{"compound": "M'-LuO4Ta", "system": "substitutional Pd impurity at the Lu site, 1 out of 4", "method": "HISS", "remark": "doubtful", "calculated widest gap near the Fermi level [eV]": 2.413}
{"compound": "BaCu3O4", "space_group": "Cmmm", "system": "substitutional Li impurity at the Cu site (site 1 of 2), Li doping level: 8.33%", "method": "HSE06 hybrid DFT", "remark": "doubtful", "calculated widest gap near the Fermi level [eV]": 1.902, "calculated gap between filled and empty levels [eV]": 0.000, "net spin moment of the cell [μB]": 4, "largest spin moment on one atom [μB]": 0.636}
{"compound": "Hg4Se6Si", "space_group": "Cc", "system": "substitutional Ge impurity at the Si site, 1 out of 4", "method": "HSEsol", "calculated widest gap near the Fermi level [eV]": 0.629, "calculated gap between filled and empty levels [eV]": 0.629}
{"compound": "Re2SeTe3", "space_group": "P-1", "system": "neutral Te interstitial, 36-atom cell", "method": "MGGAC", "calculated widest gap near the Fermi level [eV]": 0.402, "calculated gap between filled and empty levels [eV]": 0.402}
{"compound": "CaO6PbTi2", "space_group": "Amm2", "system": "neutral Ti vacancy, supercell size: 30 atoms", "method": "HISS", "calculated widest gap near the Fermi level [eV]": 2.193, "calculated gap between filled and empty levels [eV]": 2.193}
{"compound": "AlGa3P3Sb", "space_group": "Pmm2", "method": "HSEsol+SOC", "calculated widest gap near the Fermi level [eV]": 1.218, "calculated gap between filled and empty levels [eV]": 1.218}
{"compound": "ordered Mg0.5Hg0.5Se", "space_group": "P1", "method": "GW (G0W0@r2SCAN)", "calculated widest gap near the Fermi level [eV]": 1.878, "calculated gap between filled and empty levels [eV]": 1.878}
{"compound": "rhombohedral AlLaO3", "space_group": "R-3c", "system": "substitutional Er impurity at the La site, 1 out of 8", "method": "HSE06 hybrid DFT", "remark": "doubtful", "calculated widest gap near the Fermi level [eV]": 5.050, "expt.": "undoped AlLaO3 (perovskite, R-3c): band gap 5.6 eV"}
{"compound": "CdMgTe4Zn2", "space_group": "I-4", "system": "neutral Cd on the Zn site (site 1 of 2), supercell size: 40 atoms", "method": "DSH", "calculated widest gap near the Fermi level [eV]": 2.713, "calculated gap between filled and empty levels [eV]": 2.713}
{"compound": "Al2GaInP4", "space_group": "P-4m2", "system": "neutral Al vacancy (site 1 of 3), supercell size: 32 atoms", "method": "HSE06 hybrid DFT", "calculated widest gap near the Fermi level [eV]": 1.692, "calculated gap between filled and empty levels [eV]": 0.000}
{"compound": "AlAsIn5P5", "space_group": "Pm", "method": "rev-vdW-DF2", "calculated widest gap near the Fermi level [eV]": 0.554, "calculated gap between filled and empty levels [eV]": 0.554}
{"compound": "Ga3N2P", "space_group": "R3", "system": "substitutional In impurity at the Ga site (next to 3 N and 1 P), 1 out of 24", "method": "DD-r2SCANH", "calculated widest gap near the Fermi level [eV]": 1.273, "calculated gap between filled and empty levels [eV]": 1.273}
{"compound": "Ge2TeS2", "space_group": "Cc", "system": "Sn substituting for Ge (4-fold site), 1 in 12", "method": "HSE06 hybrid DFT", "calculated widest gap near the Fermi level [eV]": 2.066, "calculated gap between filled and empty levels [eV]": 2.066}
{"compound": "AlAsB2P2", "space_group": "P21", "system": "neutral As on the P site (next to 4 B), supercell size: 48 atoms", "method": "HSE06 hybrid DFT", "calculated widest gap near the Fermi level [eV]": 0.938, "calculated gap between filled and empty levels [eV]": 0.938}
{"compound": "pyrochlore Ge2In2O7", "method": "AM05", "calculated widest gap near the Fermi level [eV]": 1.289, "calculated gap between filled and empty levels [eV]": 1.289, "expt.": "Ge2In2O7 (C2/m): band gap 4.43 eV"}
{"compound": "BaSe3", "space_group": "Cmcm", "system": "substitutional S impurity at the Se site (4-fold site), S doping level: 4.17%", "method": "TASK", "calculated widest gap near the Fermi level [eV]": 1.353, "calculated gap between filled and empty levels [eV]": 1.353, "expt.": "undoped BaSe3 (P-421m): band gap 1.6 eV (powder, optical absorption edge)"}
{"compound": "As2Cl2Hg3", "space_group": "P-1", "system": "substitutional P impurity at the As site, 1 out of 10", "method": "HSE06+D3(BJ)", "calculated widest gap near the Fermi level [eV]": 1.191, "calculated gap between filled and empty levels [eV]": 1.191}
{"compound": "GeSi5", "space_group": "P-6m2", "system": "substitutional Ga impurity at the Si site (site 2 of 5), 1 out of 40", "method": "DD-r2SCANH", "remark": "doubtful", "calculated widest gap near the Fermi level [eV]": 0.468, "net spin moment of the cell [μB]": 0.000, "largest spin moment on one atom [μB]": 0.000}
{"compound": "S6Se2Sn3Ti", "space_group": "R-3m", "system": "neutral S vacancy, supercell size: 24 atoms", "method": "PBE0", "calculated widest gap near the Fermi level [eV]": 1.111, "calculated gap between filled and empty levels [eV]": 1.111}
{"compound": "AlCdLa3S7", "space_group": "P63", "method": "TASK", "calculated widest gap near the Fermi level [eV]": 3.518, "calculated gap between filled and empty levels [eV]": 3.518}
{"compound": "chalcopyrite AlCuSe2", "system": "substitutional Pt impurity at the Cu site, 1 out of 8", "method": "r2SCAN meta-GGA", "calculated widest gap near the Fermi level [eV]": 0.974, "calculated gap between filled and empty levels [eV]": 0.000, "expt.": "undoped AlCuSe2 (chalcopyrite, I-42d): band gap 2.67 eV"}
{"compound": "AlGaIn6P8", "space_group": "R3m", "system": "neutral Li interstitial, supercell size: 48 atoms", "method": "r2SCAN meta-GGA", "remark": "doubtful", "calculated widest gap near the Fermi level [eV]": 0.775}
{"compound": "H3KO2", "space_group": "P21/c", "system": "substitutional Cs impurity at the K site, 1 out of 8", "method": "r2SCAN meta-GGA", "calculated widest gap near the Fermi level [eV]": 5.075, "calculated gap between filled and empty levels [eV]": 5.075}
{"compound": "GaIn5P4Sb2", "space_group": "Pm", "system": "substitutional Al impurity at the In site (site 1 of 5), 1 out of 10", "method": "PBE0-1/3", "calculated widest gap near the Fermi level [eV]": 1.486, "calculated gap between filled and empty levels [eV]": 1.486}
{"compound": "Cu6TaNbSe8", "space_group": "I-4m2", "method": "r2SCAN+D3(BJ)", "calculated widest gap near the Fermi level [eV]": 1.630, "calculated gap between filled and empty levels [eV]": 1.630}
{"compound": "Te3Y2", "space_group": "Fddd", "system": "substitutional Zr impurity at the Y site (site 1 of 2), 1 out of 16", "method": "WC", "calculated widest gap near the Fermi level [eV]": 0.445, "calculated gap between filled and empty levels [eV]": 0.000}
{"compound": "CoTeBr", "space_group": "Cm", "system": "neutral Te vacancy, 36-atom cell", "method": "HSE06 hybrid DFT", "remark": "doubtful: the run may have ended in a false, metastable or unconverged electronic or spin state", "calculated widest gap near the Fermi level [eV]": 1.107, "calculated gap between filled and empty levels [eV]": 1.107, "largest spin moment on one atom [μB]": 1.835}
{"compound": "Ge2HfO6Ti", "space_group": "R3m", "system": "neutral O vacancy (site 1 of 2), supercell size: 40 atoms", "method": "DFT (PBEsol)", "remark": "doubtful", "calculated widest gap near the Fermi level [eV]": 1.077}
{"compound": "1T-S2Ti", "method": "HSE03", "calculated widest gap near the Fermi level [eV]": 0.434, "calculated gap between filled and empty levels [eV]": 0.434, "expt.": "optical gap 0.7 eV (C6 (CdI2 type), 298 K, near-stoichiometric, slightly Ti-rich)"}
{"compound": "Cl2GeY2", "system": "isolated sheet", "method": "HSE06 hybrid DFT", "calculated widest gap near the Fermi level [eV]": 0.602, "calculated gap between filled and empty levels [eV]": 0.602}
{"compound": "Cd2Zn3Se5", "space_group": "Cm", "system": "Cu substituting for Zn (site 1 of 2), 1 in 9", "method": "HSE06 hybrid DFT", "calculated widest gap near the Fermi level [eV]": 1.686, "calculated gap between filled and empty levels [eV]": 0.000}
{"compound": "As2Ba2Mn2O", "space_group": "C2/m", "method": "r2SCAN+rVV10", "calculated widest gap near the Fermi level [eV]": 1.140, "calculated gap between filled and empty levels [eV]": 1.140}